At the HSE06+D3 level, SbPO₄ [P2₁/m] shows a calculated band gap of 5.48 eV. At the HSE06 hybrid DFT level, Cs₃YF₆ [I4/mmm] shows a calculated band gap of 7.31 eV. According to HSE06 hybrid DFT, Ca₃In(BO₃)₃ [R3̄] has a calculated band gap of 5.33 eV. Experimentally, Mn3TeO6 (R-3) has an optical gap of 2.6 eV (from a plot for an indirect gap, at room temperature, by diffuse reflectance, on a powder). At the HSE06 hybrid DFT level, Mn₃TeO₆ [R3̄] shows a calculated band gap of 2.69 eV. At the DFT (PBEsol) level, MnCoCuGe2 [Pmma] shows a calculated band gap of 0.00 eV. In the lab, CuGaS2 (I-42d) shows a band gap of 2.38 eV (chalcopyrite, 298 K). At the r2SCAN+rVV10 level, chalcopyrite CuGaS₂ [I4̄2d] shows a calculated band gap of 1.28 eV. According to HSE06 hybrid DFT, Li₅SbO₅ [C2/m] has a calculated band gap of 4.96 eV. Measurements on BaPtSi3 (I4mm) find a band gap of 0 eV (BaNiSn3 type, a metal, no gap). At the r2SCAN meta-GGA level, BaPtSi₃ [I4mm] shows a calculated band gap of 0.00 eV. According to r2SCAN+rVV10, antifluorite K₂S has a calculated band gap of 2.69 eV. According to HSE06 hybrid DFT, CuCdF₄ [I4/mcm] has a calculated band gap of 5.46 eV. According to HSE06 hybrid DFT, anti-K2NiF4-type K₄OBr₂ has a calculated band gap of 2.20 eV. At the r2SCAN+rVV10 level, Pb₂O₃ [P2₁/c] shows a calculated band gap of 1.42 eV. According to optB86b-vdW, NbTe₃ [Cmcm] has a calculated band gap of 0.00 eV. At the HSE06 hybrid DFT level, NiGeO₃ [R3̄] shows a calculated band gap of 4.71 eV. At the HSE06 hybrid DFT level, Bi₂CoFeO₆ [P4mm] shows a calculated band gap of 2.66 eV. At the PBE0 level, SrCrN₂ [P2₁/c] shows a calculated band gap of 2.11 eV. At the HSE06 hybrid DFT level, Rb₃Mg₂H₇ [I4/mmm] shows a calculated band gap of 4.25 eV. According to r2SCAN meta-GGA, CaCo2Si2 [I4/mmm] has a calculated band gap of 0.00 eV. According to HSE06 hybrid DFT, ZrP2Se6 [P42/m] has a calculated band gap of 1.74 eV. At the r2SCAN meta-GGA level, Ti10CoAs5 [I422] shows a calculated band gap of 0.00 eV. At the HSE06 hybrid DFT level, mazorite (Ba₃(PO₄)₂) shows a calculated band gap of 6.99 eV. At the HSE06 hybrid DFT level, Ag₂HgGeTeSe₃ [P1] shows a calculated band gap of 0.89 eV. At the r2SCAN meta-GGA level, MnPd3Zn12 [P4/mmm] shows a calculated band gap of 0.00 eV. At the r2SCAN meta-GGA level, TbTiGe [I4/mmm] (remark: 4f levels left out) shows a calculated band gap of 0.00 eV. At the DD-r2SCANH with spin-orbit coupling level, Ga2Si2O7 [C2/c] shows a calculated band gap of 7.96 eV. According to HSE06 hybrid DFT, Ca₄OCl₆ [P6₃mc] has a calculated band gap of 6.74 eV. According to HSE06 hybrid DFT, BaW₂TeO₉ [P2₁] has a calculated band gap of 4.61 eV. At the HSE06 hybrid DFT level, Mg₂TeO₅ [C2/c] shows a calculated band gap of 4.40 eV. According to HSE06 hybrid DFT, SrCa2P2 [P-3m1] has a calculated band gap of 2.34 eV. As measured, Ho2S3 (monoclinic, P21/m) has a band gap of 2.58 eV. At the HSE06+D3 level, Ho2S3 [Pnma] (remark: 4f levels left out) shows a calculated band gap of 1.17 eV. At the HSE06 hybrid DFT level, Zr₃Te₂S₄ [P3m1] shows a calculated band gap of 0.00 eV. According to r2SCAN meta-GGA, Mg₂Rh₃Bi [P3̄m1] has a calculated band gap of 0.00 eV.